Ba2PbS3 in P-3m1, #164; PBEsol; calculated electronic band gap 2.0 eV
Co2Pt2Ni3 in C2/m; PET-OMat-S (machine-learned potential); formation enthalpy -0.1 eV per atom
SiGeS4 in I-4, -2% biaxial strain in the (100) plane; SevenNet-l3i5 (machine-learned potential); E_strain 3.422 meV/atom; average in-plane normal stress (+ tensile, − compressive) -1.153 GPa
RbMnBi in P4/nmm, #129; r2SCAN+rVV10; mean atomic volume 33 Å³/atom
BaRh3Cu2 in P6/mmm, #191; MACE-MPA-0 (machine-learned potential); bulk elastic modulus 110 GPa
Ta6HgAu in P4/mmm, #123; PET-OMAD-S (machine-learned potential); bulk elastic modulus 187 GPa
CaAgAs in P6_3mc, #186; r2SCAN0; calculated electronic band gap 1.6 eV
chalcopyrite CdSnAs2 in I-42d, +0.75% biaxial strain in the (110) plane; PET-OMat-S (machine-learned potential); mean atomic volume 30 Å³/atom
TlUF6 in R-3; r2SCAN (remark: doubtful); bulk elastic modulus 19 GPa
Pb2GeO4 in Pnma, #62; PBEsol; mean atomic volume 16 Å³/atom
V2MoSi2 in P4/mbm, #127; r2SCAN; lattice parameter along the a axis 6.435 Å; lattice parameter c 3.236 Å; crystal density 6.294 g/cm3; mean NN distance 2.432 Å
C10H4N2S2 in P-1, +1% biaxial strain in the (010) plane; r2SCAN+D3(BJ); mean atomic volume 12 Å³/atom; vs measured: unstrained C10H4N2S2 (P-1): volume 12.78 Å³/atom (173 K, diffraction)